Ni3ZnAl2 in P4/mmm
functional: r2SCAN
formation energy: -0.54 eV per atom

rhombohedral CsTlBr2 in R-3m, no. 166, neutral interstitial thallium (Tl_i), supercell size: 28 atoms
functional: r2SCAN+rVV10
net spin moment of the cell: 1 μB
largest spin moment on one atom: 0.176 μB

monoclinic Fe3Al4 in C2/m, no. 12
functional: HSE06
density of states within about 0.4 eV of the Fermi level: 0.214 states/eV per atom
spin polarisation near the Fermi level: -17.40 %
largest spin moment on one atom: 2.714 μB

tetragonal Y3Ni2Zn(101) surface in P4/mmm, no. 123, 6.5 Å thick film
functional: HISS
remark: doubtful: it includes the strain energy of another functional's geometry
surface energy: 1.46 J/m²

trigonal ULa2O6 in P-3m1, no. 164
functional: r2SCAN+rVV10
formation energy: -3.65 eV per atom

CsK2CdF5 in Immm, (100) surface, 8.7 Å film
functional: HSE06
surface energy: 0.27 J/m²

tetragonal U2Pt2Sn in P4/mbm, no. 127
functional: HSE06
volume: 22.4 Å³ per atom

β-zirconium monosilicide(100) surface in Cmcm, no. 63, 11.2 Å thick film
functional: r2SCAN
density of states within about 0.2 eV of the Fermi level: 0.606 states/eV per atom

monoclinic SrMgPtGa2 in C2, no. 5
functional: r2SCAN+D3(BJ)-ATM+SOC
density of states within about 0.4 eV of the Fermi level: 0.463 states/eV per atom

rhombohedral Sc2Zr3Zn2 in R3m, no. 160
functional: r2SCAN
lattice constant a: 4.823 Å
lattice constant c: 21.58 Å

monoclinic silver carbonate in P2_1/m, no. 11
functional: r2SCAN
lattice constant a: 3.173 Å
lattice constant b: 9.660 Å
lattice constant c: 4.907 Å
experiment: a = 4.852, b = 9.553, c = 3.255 Å (diffraction structure refinement, on the paper's own axes)

orthorhombic Zr2CoNiSi2 in Pmc2_1, no. 26
functional: PBEsol
density of states within about 0.4 eV of the Fermi level: 0.669 states/eV per atom
energy of mixing from ZrCoSi and ZrNiSi in the Pnma structure: 8.423 meV/atom

monoclinic K2PbSnGeSe4 in Cm, no. 8
functional: HSE06
energy of mixing from K2PbSn2Se4 and K2PbGe2Se4 in the C2/m structure: -2.935 meV/atom

Mn4FeNi5 in P4/mmm, (110) surface, 7.7 Å film
functional: HSE06
remark: doubtful: it includes the strain energy of another functional's geometry
surface energy: 1.79 J/m²

rhombohedral Mg8Ag6Sn(11-20) surface in R-3, no. 148, 8.0 Å thick film
functional: optPBE-vdW
remark: doubtful: it includes the strain energy of another functional's geometry
surface energy: 0.79 J/m²

ferroelectric lithium tantalate, substitutional nickel on the tantalum site (Ni_Ta), on 1 of 8 sublattice sites
functional: r2SCAN+rVV10
net spin moment of the cell: 1 μB
largest spin moment on one atom: 0.192 μB

Ta4B7P in Pmm2, middle pair
functional: r2SCAN
remark: doubtful
interaction energy of the pair (negative for attraction): -0.983 eV

orthorhombic Cs2RuF2I3Br in Fmm2, no. 42
functional: PBEsol
volume: 36.3 Å³ per atom

cubic zinc selenide, substitutional lead on the zinc site (Pb_Zn), 6.25% Pb doping
functional: DSH
calculated widest gap near the Fermi level: 2.050 eV
calculated gap between filled and empty levels: 2.050 eV
experiment: undoped ZnSe (zincblende, F-43m): band gap = 2.67 eV

orthorhombic V3Ni5 in Pbam, no. 55, neutral vanadium antisite on the nickel site (site 3 of 3), 32-atom supercell, Ni-rich conditions
functional: PET-OMat-S (machine-learned potential)
formation energy: 1.07 eV

hexagonal Ba2Ga3Si in P-6m2, no. 187, substitutional copper on the silicon site (Cu_Si), on 1 of 4 sublattice sites
functional: PBEsol
substitution energy: 0.81 eV

Mg2Zn2Se3Te in Cm, neutral Mg vacancy (site 1 of 2), 32-atom cell, from the pure elements
functional: HSE06
remark: doubtful: it includes the strain energy of another functional's geometry
formation energy: 5.17 eV

cubic NbRhSb in F-43m, no. 216
functional: LDA
density of states within about 0.2 eV of the Fermi level: 1.452 states/eV per atom
mean Fermi velocity: 2.004 10⁵ m/s
largest spin moment on one atom: 0.000 μB

tetragonal Mg2Sc3Cu(110) surface in P4/mmm, no. 123, 9.2 Å thick film
functional: r2SCAN
surface energy: 1.20 J/m²